According to PBEsol, CdLiNaO2 [P3m1, trigonal] (-1.5% (11-20) biaxial strain) (remark: doubtful) has a static dielectric constant ε_0 of 11.
At the LDA level, PdHf2H2 [I4/mmm, tetragonal] shows an enthalpy of formation of -0.7 eV/atom.
According to HSE06, HfTiZrSn [P4mm] has an enthalpy of formation of -0.2 eV/atom.
According to AFQMC, B1 BeO has an atomic volume of 6 A^3/atom. In experiments on BeO (P63mc), the volume is 6.90 Å³/atom (diffraction).
At the MS0 level, HfTi2C3 [P3m1] (remark: doubtful) shows a hole effective mass (harmonic mean over directions) of 0.873 mₑ.
At the SOGGA level, LaBaTe2 [R-3m, rhombohedral] (+2% (0001) biaxial strain) shows an atomic volume of 36 A^3/atom.
According to r²SCAN, AgCuHgSnS4 [I-4] (+1.5% biaxial strain in the (100) plane) has a strain energy per atom of 1.642 meV/atom and a half-trace of the in-plane stress tensor (compression negative) of 0.766 GPa.
According to TPSS, ordered GeS0.4Te0.6 [Cm, monoclinic] has a theoretical band gap of 0.5 eV.
At the rVV10 level, ZnSnS2 [P63mc, hexagonal] shows a hole effective mass (harmonic mean over directions) of 0.585 mₑ, an isotropic shear modulus μ (Hill approximation) of 16.08 GPa, a VRH-averaged elastic modulus E of 42.58 GPa, an elastic constant C11 of 75.71 GPa and an elastic constant C12 of 35.68 GPa.
At the AM05 level, Pt5Mo [Cmmm, orthorhombic] shows a near-Fermi-level density of states (DOS, window half-width ≈ 0.2 eV) of 1.124 states/eV per atom.
According to N12, AlB2-type WB2 has a near-Fermi-level density of states (DOS, window half-width ≈ 0.4 eV) of 0.454 states/eV per atom.
According to WC, LaPdNiZn [R3m] has an atomic volume of 19 A^3/atom.
According to HSE06, CdSnS2 [R-3m, rhombohedral] has a minimum optical phonon frequency ω_min at the Γ point (imaginary modes negative) of 42.50 1/cm.
At the r²SCAN level, SnAu2Sb2 [R-3m, rhombohedral] shows an atomic volume of 24 A^3/atom.
At the r²SCAN+D3(BJ) level, SnHfSe4 [Cm, monoclinic] shows an atomic volume of 26 A^3/atom.
According to r²SCAN, GaSc2N3 [C2/c, monoclinic] (remark: without LO-TO splitting) has a highest-frequency Γ mode without LO–TO splitting of 665 1/cm.